Formula  Space group  Functional  Remark  Calculated band gap [eV]  experiment
AuLuO$_{2}$  No. 166  DFT-HSE06  -  3.52  -
AlVO4  Cmcm  DFT-r2SCAN  -  3.54  -
Gd5C2Cl9  P21/c  DFT-HSE06  -  1.31  -
Co$_{2}$Fe$_{5}$  No. 166  OFR2  -  0.00  -
huntite-type GdGa$_{3}$B$_{4}$O$_{12}$  -  DFT-HSE06  -  6.69  -
Bi$_{4}$Pr$_{5}$Te  No. 166  rev-vdW-DF2  4f levels left out  0.00  -
BaCuScS3  Cmcm  an optimally tuned hybrid with spin-orbit coupling  -  2.16  optical gap 2.06 eV (at an unstated temperature, by diffuse reflectance, on a powder)
Al$_{2}$ScYC$_{2}$O$_{2}$  No. 166  DD-r2SCANH with spin-orbit coupling  -  1.61  -
PbMg$_{2}$SiP$_{4}$  No. 82  DFT-r2SCAN  -  1.10  -
In$_{2}$ScS$_{4}$  No. 12  DFT-HSE06  -  2.47  -
V$_{6}$Fe$_{4}$Mg$_{3}$O$_{24}$  No. 2  r2SCANh  -  3.25  -
Ti$_{2}$Zn$_{3}$O$_{7}$  No. 36  DFT-HSE06  -  4.34  -
ScCu$_{3}$S$_{3}$  No. 148  DFT-HSE06  -  1.95  ScCu3S3 (trigonal, P-3): band gap 1.86 eV (thermal gap from conductivity)
ScTe2  C2/m  DFT-HSE06  without spin-orbit coupling  0.09  -
NbBaCsS$_{4}$  No. 11  DFT-r2SCAN  -  2.67  -
Hf3GeO8  I-42m  DD-RSH-CAM with spin-orbit coupling  -  7.50  -
AgMg2InTe4  I-42m  evGW0  -  2.54  -
InIrSc$_{2}$  No. 123  DFT-r2SCAN  -  0.00  -
Tl3NbS4  I-43m  DFT-r2SCAN  -  2.73  band gap 2.58 eV
As$_{2}$SO$_{6}$  No. 18  HSE06+D3  -  5.86  -
HfGe$_{2}$O$_{6}$  No. 15  DFT-HSE06  -  5.99  -
Sn$_{2}$HgMgAs$_{4}$  No. 82  DFT-r2SCAN  -  0.11  -
Ca2ZrTiGe2O10  P-1  DD-r2SCANH with spin-orbit coupling  -  6.06  -
In$_{3}$YN$_{4}$  No. 8  evGW0  -  1.32  -